crystal  symmetry  system  theory  remark  result  observed
RuTi2O6  P312  -  PBEsol+DMFT  -  largest long-lived d-shell local moment in the paramagnetic state 1.579 μB; largest instantaneous d-shell moment m_inst 2.013 μB  -
monoclinic Pt3Si  C2/m, monoclinic  -  DFT (r2SCAN)  -  lattice parameter a 7.679 Å; cell length b 7.860 Å; c-axis lattice parameter 5.389 Å; density ρ 17.10 g/cm^3; ⟨dNN⟩ 2.383 Å; β angle of the conventional unit cell 132.9 deg  a = 7.724, b = 7.767, c = 5.39 Å (on the paper's own axes), density = 17.56 g/cm³ (α, low-temperature, GePt3 type)
Ba5Sb2OSe  P4/mmm  -  MS-B86bl  -  formation energy -1.64 eV/atom  -
cubic InLiCs2Cl6  Fm-3m, cubic  -  WC  doubtful  hole conductivity effective mass (directional harmonic mean) 1.427 mₑ  -
TaWZr2C4  R-3m  -  DFT (r2SCAN)  -  formation energy -0.74 eV/atom  -
rhombohedral ZrBiLaCaO6  R3, rhombohedral  -  DFT-PBEsol  doubtful  conduction-band effective mass 0.94 mₑ  -
trigonal In3Fe2  P-3m1, trigonal  (0001) in-plane biaxial strain of +2%  DFT (r2SCAN)  -  N(E) within ~0.2 eV of EF 0.345 states/eV per atom; spin polarization near EF -34.31 %; largest atomic spin magnetic moment 2.779 μB; energy relative to the unstrained structure 8.457 meV per atom; avg. in-plane stress (+ = tension) 3.334 GPa  -
monoclinic GaAlS2Se  Cm, monoclinic  -  DFT (r2SCAN)  -  average distance from the Al site to its 4 nearest neighbors 2.302 Å  -